First-principles data

| compound | space group | method | result | experimental value |
|---|---|---|---|---|
| MgMoO₄ | #63 | hybrid DFT (HSE06) | computed largest gap near EF 5.632 eV; computed HOMO-LUMO gap 5.632 eV | MgMoO4 (C2/m): optical gap 4.97 eV (the energy at which the edge's Urbach tails converge, from 100 to 500 K, by optical absorption, on a single crystal) |
| ordered Cd₀.₄Zn₀.₆S₀.₂Se₀.₈ | #5 | PET-OMAD-S (machine-learned potential) | Voigt–Reuss–Hill shear modulus 22.73 GPa; Young's modulus (Voigt–Reuss–Hill average) 60.51 GPa; VRH Poisson's ratio 0.331; longitudinal acoustic velocity (polycrystalline average) 4.097 km/s; speed of sound (shear waves, polycrystal) 2.059 km/s; ΘD (elastic) 239.0 K | - |